DFT results

Experimentally, NbN (hexagonal) has a density of 8.4 g/cm³. DFT (LDA) gives NbN (space group P6_3mc) an a-axis lattice constant of 3.129 Å, a cell length c of 5.899 Å, a mass density of 7.099 g/cm³, a nearest-neighbor distance averaged over all atoms of 1.950 Å and a shortest interatomic distance involving Nb of 1.950 Å.
PET-OMat-S (machine-learned potential) predicts that Pd6TaSc (space group P4/mmm) has a ΔHf of -0.7 eV/atom.
DFT-PBEsol gives NbZr2VSi4 (space group Pmm2) a cell volume per atom of 16 Å³ per atom.
In experiments on ZnHf2 (I4/mmm), a = 3.25, c = 11.21 Å (MoSi2 type). DFT-PBEsol predicts that ZnHf2 (space group I4/mmm) has a mass density of 12.30 g/cm³, a nearest-neighbor distance averaged over all atoms of 2.871 Å, an a-axis lattice constant of 3.193 Å, a cell length c of 11.19 Å and an average of the 12 shortest interatomic distances from the Zn site of 2.978 Å.
DFT-PBEsol gives Mg4HfZrO8 (space group C2/m) (on the lattice of Mg4HfTiO8) (remark: doubtful) a reciprocal of the direction-averaged inverse hole effective mass of 1.544 m₀.
DFT-r2SCAN predicts that CeIr5 (space group P6/mmm) (at 20 GPa) has an average DOS within approximately ±0.2 eV of the Fermi level of 1.031 states/eV per atom.
EDIP (force field) gives 3C-SiC (space group F-43m) (+1.2% uniaxial strain along [001]) a lowest zone-center optical phonon frequency (negative if imaginary) of 1074 cm⁻¹.
In experiments on TiSe2 (P-3m1) at ambient pressure, the volume is 21.60 Å³/atom (diffraction). DFT (LDA) gives 1T-TiSe2 (at 6 GPa) a cell volume per atom of 18 Å³ per atom.
When LaAlO3 (R-3c) is measured, the volume is 11.05 Å³/atom (diffraction). revPBE+D3(BJ) predicts that rhombohedral LaAlO3 (space group R-3c) has a cell volume per atom of 11 Å³ per atom.
PET-OMat-S (machine-learned potential) predicts that a nanosheet of GeBi2Te4 (+4% biaxial strain in its plane) has a lowest zone-center optical phonon frequency (negative if imaginary) of 20.43 cm⁻¹.
When GaP (F-43m) is measured, the highest zone-centre phonon is 364.8 cm⁻¹ (far-infrared ellipsometry). DFT-PBE predicts that zinc-blende GaP (space group F-43m) (remark: without LO-TO splitting) has a highest Γ-point phonon frequency of 345 cm⁻¹.
PET-MAD-S 1.6 (machine-learned potential) predicts that rock-salt NbC (space group Fm-3m) (+0.8% biaxial strain in the (001) plane) has a lowest zone-center optical phonon frequency (negative if imaginary) of 391.2 cm⁻¹.